compound	space group	system	method	remark	result	experiment
chalcopyrite AgGaS₂	I4̄2d	-	DFT (LDA)	-	directionally averaged hole effective mass (harmonic mean) 0.308 m0; Hill shear modulus 20.46 GPa; VRH Young's modulus 56.42 GPa; stiffness matrix element C11 99.21 GPa; stiffness matrix element C12 72.60 GPa	shear modulus = 19 GPa, Young's modulus = 52 GPa, C11 = 86.5 GPa (chalcopyrite), C12 = 58.4 GPa (chalcopyrite, Brillouin scattering)
hexagonal RbZnAs	P6₃/mmc	-	TASK	-	directionally averaged hole effective mass (harmonic mean) 0.171 m0	-
Zn2AsN3	Cmc21	-	DFT-PBEsol	-	directionally averaged hole effective mass (harmonic mean) 0.917 m0	-
orthorhombic Sr₃Ti₂O₇	Imm2	on the lattice of Ca3Ti2O7	DFT-PBEsol	-	directionally averaged hole effective mass (harmonic mean) 1.336 m0	-
Mg2HfTiN4	P1	-	DFT-r2SCAN	doubtful: the cells may differ in a second way, such as a distortion that only some of them made, so their differences needn't come from the stated change	directionally averaged hole effective mass (harmonic mean) 1.427 m0; ΔE relative to the P2/m configuration -4.981 meV per atom	-
rhombohedral In₃GaAl₃P₇	R3m	-	DFT-PBEsol	-	directionally averaged hole effective mass (harmonic mean) 0.279 m0	-
triclinic C₁₀HgMn₂O₁₀	P1̄	at 1.5 GPa	rev-vdW-DF2	-	directionally averaged hole effective mass (harmonic mean) 3.220 m0	-
rhombohedral Al₆TeO₁₂	R3̄	-	SOGGA11	doubtful	directionally averaged hole effective mass (harmonic mean) 1.206 m0	-
pentaerythritol (C₅H₁₂O₄)	-	at 4 GPa	MS-B86bl	-	directionally averaged hole effective mass (harmonic mean) 2.394 m0	-
FrKMnF5	Pmmm	-	DFT-PBEsol	doubtful	directionally averaged hole effective mass (harmonic mean) 2.051 m0	-
8H-ZnS	P6₃mc	+1.2% biaxial strain in the (11-20) plane	DFT (LDA)	-	directionally averaged hole effective mass (harmonic mean) 0.410 m0	unstrained ZnS (phase not stated): hole mass = 0.57 m_e (average weighted mass)
monoclinic Ba₂SiO₄	P2₁/m	-2.4% biaxial strain in the (100) plane	DFT (LDA)	doubtful	directionally averaged hole effective mass (harmonic mean) 4.872 m0	-
monoclinic KLiZn₃O₄	Cm	+1.5% biaxial strain in the (001) plane, other dimensions held	DFT-r2SCAN	-	directionally averaged hole effective mass (harmonic mean) 1.034 m0; total energy per atom referenced to zero strain 3.183 meV per atom; ⟨σ_∥⟩ (tension positive) 3.030 GPa	-
orthorhombic GaSBr	Amm2	-	r²SCAN+D3(BJ)	-	directionally averaged hole effective mass (harmonic mean) 0.773 m0	-
C8H12S4	P-1	at 4.5 GPa	r²SCAN+D4	-	directionally averaged hole effective mass (harmonic mean) 1.992 m0	-
monoclinic Ba₂YLuAu₂Te₆	C2/m	-	DFT-r2SCAN	-	directionally averaged hole effective mass (harmonic mean) 0.285 m0	-